Calculated properties

- gamma-iron: r2SCAN meta-GGA (remark: not the ground state; doubtful) mean atomic volume 12.3 Å3/atom; vs experimental value: volume 11.89 Å³/atom (diffraction)
- ZrTiSe2S2 (P3m1), (0001) in-plane biaxial strain of +1%, no out-of-plane cell relaxation: DFT-LDA electronic density of states near the Fermi level (within about 0.4 eV) 0.243 states/eV per atom
- Ga2NP (Pm), +2% biaxial strain in the (100) plane: DFT (PBEsol) distance from N to its farthest first-shell neighbor 2.139 Å, lattice strain Δd/d0 of the (100) planes -1.248 %
- titanium orthosilicate (TiSiO4) (F-43m): DFT (PBEsol) (remark: doubtful) hole conductivity effective mass (directional harmonic mean) 1.633 m0
- rocksalt titanium monocarbide: DFT (PBE) (remark: without LO-TO splitting) top zone-centre optical mode 514 cm^-1
- TiSi2O6 (C2), ε_biax = -1% in the (100) plane: DFT (PBEsol) (remark: doubtful) CBM effective mass 6.39 m0
- CoPt2Si6 (Immm): SCAN electronic density of states near the Fermi level (within about 0.2 eV) 0.150 states/eV per atom
- PZT 50/50 (Pb2ZrTiO6) (Pmm2), ε_biax = +1.5% in the (010) plane: SevenNet-0 (machine-learned potential) elastic strain energy 2.538 meV/atom, ⟨σ∥⟩ (tension positive) 1.801 GPa
- W2PtS6 (P3m1): PBE+D3(BJ) mean atomic volume 17.8 Å3/atom
- tantalum metal (Ta) (Im-3m): PBE+SOC electronic density of states near the Fermi level (within about 0.2 eV) 1.354 states/eV per atom, average vF 5.979 10⁵ m/s
- InGaAlSb3 (P63mc): DFT (PBEsol) K0 48 GPa
- Hf3GeO8 (Pmmm): r²SCAN+rVV10 CBM effective mass 0.37 m0